DFT results

| formula | symmetry | system | expt. | method | remark | result |
|---|---|---|---|---|---|---|
| ordered Zr₀.₅Hf₀.₅O₂ | C2/m | - | - | MACE-MPA-0 (machine-learned potential) | - | formation energy from the elements -3.62 eV atom⁻¹ |
| ZnPbTe₂ | R3m | - | - | DFT (PBE) | - | theoretical minimum direct band gap 1.472 eV |
| orthorhombic NiGe | Pnma | -2.25% uniaxial strain along [100] | unstrained NiGe (Pnma): volume 13.40 Å³/atom (diffraction) | DFT (PBE) | - | V/N 13.6 Å3/atom |
| Ti₂CaBaO₆ | I4̄2m | - | - | MS2 | - | theoretical energy gap 2.36 eV |
| RhSrBaO₄ | I4mm | - | - | MACE-MPA-0 (machine-learned potential) | - | G_H 45.42 GPa; Hill-averaged Young's modulus 118.2 GPa; single-crystal elastic constant C11 166.5 GPa; single-crystal elastic constant C12 66.72 GPa; single-crystal elastic constant C13 61.47 GPa; single-crystal elastic constant C33 182.2 GPa |
| Bi2MnFeO6 | P4/mmm | - | - | DFT (PBE) | - | theoretical energy gap 0.00 eV |
| wurtzite AlN | P6₃mc | uniaxial strain ∥ [112̄0]: +1.5%, transverse dimensions constant | unstrained AlN (wurtzite, P63mc): band gap 6.2 eV (300 K, direct) | DFT (PBE) | - | theoretical energy gap 3.83 eV |
| AuI | F4̄3m | - | AuI (P42/ncm): density 8.25 g/cm³ (293 K, pycnometry) | DFT (PBEsol) | - | crystallographic density D_x 8.323 g cm⁻³; avg. NN distance r_NN 2.758 angstrom; lattice parameter a 6.370 angstrom; Au-site bond length averaged over the 4 nearest neighbours 2.758 angstrom |
| Ru2FeV | Fm-3m | - | - | DFT (PBEsol) | - | net magnetic moment μ 1.04 Bohr magnetons per atom |
| Al₂LuLaO₆ | R32 | +1% [0001] uniaxial strain | - | DFT (PBEsol) | - | E_strained − E_unstrained 0.998 meV atom⁻¹; uniaxial stress (tension positive) 3.359 GPa |
| Mn₂CO | P6̄m2 | - | - | DFT (PBE) | doubtful | formation energy from the elements -0.47 eV atom⁻¹ |
| ZnS | P3m1 | (0001) in-plane biaxial strain of -2.4% | - | Stillinger-Weber (force field) | - | E_strained − E_unstrained 10.07 meV atom⁻¹; mean biaxial stress (tension positive) -4.049 GPa |